Computed values

In experiments on MgZnO2 (alloy, P63mc), the band gap is 4.5 eV (film). MgZnO$_{2}$ (space group P4/nmm, #129) was studied in rMS-RPBEl, where its calculated smallest direct gap equals 2.985 eV.
Experiment gives YTaO4 (P2/c) a volume of 12.25 Å³/atom (diffraction). YTaO$_{4}$ (space group C2/m, #12) was studied in PBEsol, where its volume equals 15.1 Å³/atom.
Within CHGNet 0.3.0 (machine-learned potential), Ti$_{6}$SeO$_{5}$ (space group P$\bar{6}$2m, #189) (under biaxial strain of +1% in the (10$\bar{1}$0) plane) is found to have a volume of 11.1 Å³/atom.
Within PET-OMAD-S (machine-learned potential), Ca$_{2}$CuSi (space group Amm2, #38) (remark: without LO-TO splitting) is found to have a highest zone-center phonon frequency of 351 cm-1.
Within LDA, LaRh$_{2}$NiB (space group P4/mmm, #123) is found to have a density of states within about 0.2 eV of the Fermi level of 0.172 states/eV per atom.
LuH$_{2}$O$_{2}$Cl (space group P2$_{1}$/m, #11) was studied in LDA, where its calculated band gap equals 4.45 eV.
Within DD-RSH-CAM, AgCs$_{2}$AlF$_{6}$ (space group Fm$\bar{3}$m, #225) (lattice parameters set to AgTl$_{2}$AlF$_{6}$ values) is found to have a calculated band gap of 9.09 eV.
Within r2SCAN+rVV10, HgCN2 (space group P21/c) (+3% biaxial strain in the (010) plane) is found to have a longest distance from C to its first shell of neighbours of 1.287 Å and a strain normal to the (010) plane of -2.304 %.
Within r2SCAN, Mg$_{4}$TaNbN$_{6}$ (space group Cm, #8) is found to have a mean electronic relative permittivity of 5.063 and a long-wavelength refractive index (mean over directions) of 2.250.
B$_{2}$NP (space group P$\bar{4}$m2, #115) (under biaxial strain of +2% in the (001) plane) was studied in PBEsol, where its lowest optical phonon at the zone centre (negative if imaginary) equals 398.2 cm⁻¹, its mean lattice thermal conductivity at 300 K equals 69.30 W/(m K), its lattice thermal conductivity across the c axis at 300 K equals 69.52 W/(m K), its lattice thermal conductivity along the c axis at 300 K equals 68.86 W/(m K) and its mean lattice thermal conductivity at 300 K with a single isotope of each element equals 72.57 W/(m K).
Within MACE-MPA-0 (machine-learned potential), Al$_{2}$PSb (space group R3m, #160) (uniaxially strained by +1.5% along [0001]) is found to have a volume of 25.0 Å³/atom.
Ga2Al3As5 (space group I-4m2) was studied in r2SCAN, where its volume equals 22.8 Å³/atom.
1T-VTe$_{2}$ (shear strain of +4.5% between the [1$\bar{1}$00] and [11$\bar{2}$0] directions) was studied in HSE12s, where its net magnetic moment equals 0.56 μB/atom.
CsRb$_{2}$InBr$_{3}$Cl (space group Pm, #6) was studied in HSE06, where its calculated smallest direct gap equals 4.216 eV.
Within r2SCAN, In$_{3}$Ga$_{2}$As$_{5}$ (space group I$\bar{4}$m2, #119) is found to have a calculated band gap of 0.24 eV.
Experiment gives AgAlO2 (P63/mmc) a volume of 11.09 Å³/atom (diffraction). Within OFR2, 2H-AgAlO$_{2}$ is found to have a volume of 11.0 Å³/atom.
ZrMoN (space group P4/nmm) (at 4 GPa) was studied in MACE-MPA-0 (machine-learned potential), where its lowest optical phonon at the zone centre (negative if imaginary) equals 128.3 cm⁻¹.
LiNi$_{2}$As$_{2}$ (space group Fmmm, #69) was studied in LDA, where its density of states within about 0.4 eV of the Fermi level equals 0.564 states/eV per atom.
Within PET-MAD-S 1.6 (machine-learned potential), Mo3N (space group R-3c) is found to have a volume of 13.2 Å³/atom.
When ZnS (P63mc) is measured, the volume is 19.81 Å³/atom (diffraction). Within PBEsol+D3, wurtzite ZnS is found to have a volume of 19.1 Å³/atom.
Within r2SCAN, In$_{6}$NP$_{2}$As$_{3}$ (space group P3m1, #156) (under biaxial strain of +1% in the (0001) plane) is found to have a lattice constant a of 4.189 Å, a lattice constant c of 20.26 Å, a density of 5.337 g/cm³, a mean distance to the nearest neighbour of 2.500 Å, a shortest distance from In to its first shell of neighbours of 2.164 Å and a longest distance from In to its first shell of neighbours of 2.638 Å.
Within PBEsol, AgPb$_{2}$Br$_{5}$ (space group C2/c, #15) (remark: without LO-TO splitting) is found to have a highest zone-center phonon frequency of 136 cm-1.
Within HISS, Y$_{2}$Mn$_{2}$CoCuGe$_{4}$ (space group C222, #21) is found to have a volume of 17.9 Å³/atom.
When AgGaSe2 (I-42d) is measured, the volume is 24.26 Å³/atom (diffraction). chalcopyrite AgGaSe$_{2}$ (space group I$\bar{4}$2d, #122) was studied in PBEsol, where its volume equals 24.3 Å³/atom.
TaCdI4 (space group C2/m) was studied in rVV10, where its bulk modulus equals 15 GPa.
Within MS1, CdZnTe2 (space group R3m) is found to have a volume of 31.7 Å³/atom.
AlNiCu$_{4}$ (space group P4/mmm, #123) was studied in PBEsol+DMFT, where its largest lasting moment of a d shell in the paramagnet equals 0.148 μB, its largest instantaneous moment of a d shell equals 0.977 μB and its mass enhancement of the quasiparticles equals 1.376.
Within PBEsol, Cd5Cu (space group P4/mmm) is found to have a volume of 19.0 Å³/atom.
Within PBEsol, Ga$_{2}$S$_{2}$Se (space group Cc, #9) is found to have a calculated band gap of 1.64 eV.
Within Tersoff (force field), GeSi$_{3}$ (space group Cmcm, #63) (under biaxial strain of -0.75% in the (001) plane) is found to have a volume of 20.4 Å³/atom.
Within HSE06, SrLiAs (space group P$\bar{6}$m2, #187) is found to have a density of 3.895 g/cm³, a mean distance to the nearest neighbour of 2.800 Å, a lattice constant a of 4.389 Å, a lattice constant c of 4.332 Å and a mean distance from the As site to its 3 nearest neighbours of 2.534 Å.
Ca$_{2}$Ru$_{4}$Ge$_{2}$AsP (space group Amm2, #38) was studied in HSE06, where its longitudinal speed of sound in a polycrystal equals 5.580 km/s, its transverse speed of sound in a polycrystal equals 3.269 km/s and its elastic Debye temperature equals 417.2 K.